First-principles data

Rb₂NaInI₄ [P2/m] by r²SCAN0 -> calculated largest gap near E_F 4.342 eV, calculated energy gap between occupied and unoccupied states 4.342 eV
scheelite-type CaMoO4 [I41/a], Ru substituting for Mo, 1 in 4 by PBEsol+U -> calculated largest gap near E_F 1.282 eV, calculated energy gap between occupied and unoccupied states 0.431 eV [expt.: undoped CaMoO4 (tetragonal scheelite, I41/a): band gap = 4.5 eV (single crystal, optical absorption)]
Ba₂Ag₅BiS₆ [C2/m], phosphorus at the sulfur position (next to 1 Ag, 3 Ba and 2 Bi), 1 of 18 replaced by DFT (PBEsol) -> calculated largest gap near E_F 1.319 eV, calculated energy gap between occupied and unoccupied states 0.000 eV
ordered Cs₀.₅Rb₀.₅LaO₂ [P6̄m2], hafnium at the lanthanum position, 1 of 8 replaced by HSE06 hybrid DFT -> calculated largest gap near E_F 4.184 eV, calculated energy gap between occupied and unoccupied states 0.000 eV
brownmillerite dicalcium aluminate, zinc at the calcium position, 1 of 8 replaced by GW (G₀W₀@HSE06) -> calculated largest gap near E_F 5.869 eV, calculated energy gap between occupied and unoccupied states 5.869 eV
GaAlBN₃ [Cmc2₁], neutral interstitial boron, supercell of 24 atoms by MGGAC -> calculated largest gap near E_F 1.477 eV, calculated energy gap between occupied and unoccupied states 1.263 eV
Li₂PbSnS₂Se₂ [C2], arsenic at the sulfur position, 1 of 8 replaced by DFT-LDA -> calculated largest gap near E_F 1.034 eV, calculated energy gap between occupied and unoccupied states 0.020 eV
spinel magnesium indium selenide, neutral interstitial selenium, supercell of 28 atoms by CAM-B3LYP -> calculated largest gap near E_F 3.564 eV, calculated energy gap between occupied and unoccupied states 3.564 eV
Cu2MnSiSe4 [I-42m] by r²SCANh -> calculated largest gap near E_F 1.707 eV, calculated energy gap between occupied and unoccupied states 1.707 eV, maximum site-projected spin moment 4.447 μB
ordered CuIn₀.₅Al₀.₅O₂ [C2/m], neutral indium monovacancy, supercell of 32 atoms by MS0 -> calculated largest gap near E_F 1.051 eV, calculated energy gap between occupied and unoccupied states 0.000 eV
BiSb₃Se₆ [Cm], silicon at the antimony position (site 3 of 3), 1 of 9 replaced by HSE06 hybrid DFT -> calculated largest gap near E_F 0.344 eV, calculated energy gap between occupied and unoccupied states 0.344 eV, total magnetic moment per cell 0.998 μB, maximum site-projected spin moment 0.216 μB
ordered In₀.₅Ga₀.₅N [Pm], zinc at the indium position (site 2 of 3), 1 of 6 replaced by DFT-LDA -> calculated largest gap near E_F 0.388 eV, calculated energy gap between occupied and unoccupied states 0.000 eV [expt.: In0.5Ga0.5N (alloy, wurtzite, P63mc): band gap = 1.75 eV (film, 295 K, optical absorption)]
Mn₂Cr₃GaS₈ [R3̄m] by HSE06 hybrid DFT -> calculated largest gap near E_F 1.273 eV, calculated energy gap between occupied and unoccupied states 1.273 eV, maximum site-projected spin moment 4.284 μB
InCrO3 [R-3], neutral H interstitial, 40-atom cell by DD-r²SCANH -> calculated largest gap near E_F 1.165 eV, calculated energy gap between occupied and unoccupied states 1.120 eV, total magnetic moment per cell 25 μB, maximum site-projected spin moment 3.664 μB
Cd5ZnS5Se [Cm], As substituting for S (site 1 of 5), 20% As by HSE06 hybrid DFT (remark: doubtful) -> calculated largest gap near E_F 0.354 eV
K2NiF4-type dicalcium silicate [I4/mmm] by rSCAN -> calculated largest gap near E_F 4.898 eV, calculated energy gap between occupied and unoccupied states 4.898 eV
ordered PtS₀.₇₅Se₁.₂₅, nanosheet by DFT-LDA -> calculated largest gap near E_F 1.369 eV, calculated energy gap between occupied and unoccupied states 1.369 eV
ScBiSb₂Te₆ [R3m], hafnium at the bismuth position, 1 of 4 replaced by HSE06+D3(BJ) -> calculated largest gap near E_F 0.289 eV, calculated energy gap between occupied and unoccupied states 0.000 eV, total magnetic moment per cell 1 μB, maximum site-projected spin moment 0.318 μB
β-CaB₂H₈ [P4₂/m], neutral interstitial hydrogen, supercell of 44 atoms by HSE06 hybrid DFT -> calculated largest gap near E_F 3.734 eV, calculated energy gap between occupied and unoccupied states 0.000 eV
Al₄B₂As₃Sb₃ [Cm], selenium at the arsenic position (next to 1 B), dopant: Se, 11.1% by HSE06 hybrid DFT -> calculated largest gap near E_F 0.721 eV, calculated energy gap between occupied and unoccupied states 0.000 eV
Te₂Se, neutral tellurium monovacancy (6-fold site) in a sheet, supercell of 48 atoms by DFT (PBEsol) -> calculated largest gap near E_F 0.697 eV, calculated energy gap between occupied and unoccupied states 0.697 eV
ScIn2Al2N5 [Cm], neutral In-on-Al antisite (site 2 of 2), 30-atom cell by HSE06 hybrid DFT -> calculated largest gap near E_F 3.051 eV, calculated energy gap between occupied and unoccupied states 3.051 eV
MgAg₂SnSe₄ [I4̄], cadmium at the silver position (site 2 of 2), 1 of 8 replaced by HSE06 hybrid DFT -> calculated largest gap near E_F 1.038 eV, calculated energy gap between occupied and unoccupied states 0.000 eV
La₂Y₂Sc₂O₉ [Cm], titanium at the yttrium position (5-fold site), 1 of 4 replaced by r²SCAN+D3(BJ) -> calculated largest gap near E_F 3.053 eV, calculated energy gap between occupied and unoccupied states 0.498 eV
ordered Sn₀.₂₅Ge₀.₇₅Se₀.₂₅Te₀.₇₅ [Pm], neutral antisite selenium on the tellurium sublattice (site 1 of 3), supercell of 32 atoms by r2SCAN meta-GGA -> calculated largest gap near E_F 0.466 eV, calculated energy gap between occupied and unoccupied states 0.466 eV
WSTe [P6̄m2], neutral hydrogen at an interstitial site, supercell of 24 atoms by DFT-LDA (remark: doubtful) -> calculated largest gap near E_F 0.423 eV
RbBaRhF6 [F-43m], K substituting for Rb, 1 in 4 by DFT-LDA -> calculated largest gap near E_F 1.985 eV, calculated energy gap between occupied and unoccupied states 1.985 eV
BaScCuTe₃ [P2₁/m] by HSE06 hybrid DFT -> calculated largest gap near E_F 0.856 eV, calculated energy gap between occupied and unoccupied states 0.856 eV
Ca2CoSi2O7 [P-421m] by DD-r²SCANH -> calculated largest gap near E_F 5.992 eV, calculated energy gap between occupied and unoccupied states 5.992 eV, maximum site-projected spin moment 2.646 μB [expt.: ordered moment = 3.1 μB (for Co, give or take 0.2, at 2 K, by neutron diffraction, on a single crystal)]
FeGa3 [P42/mnm], Ta substituting for Ga (2-fold site), 1 in 24 by HSE06 hybrid DFT -> calculated largest gap near E_F 0.349 eV, calculated energy gap between occupied and unoccupied states 0.349 eV
BaHfAs₂O₈ [P3̄], bismuth at the arsenic position, dopant: Bi, 25% by DFT (PBEsol) (remark: doubtful) -> calculated largest gap near E_F 1.971 eV
hexagonal GaTe [P63/mmc] by BEEF-vdW -> calculated largest gap near E_F 0.314 eV, calculated energy gap between occupied and unoccupied states 0.314 eV [expt.: GaTe (P63/mmc): smallest direct gap = 1.45 eV (film, optical transmission)]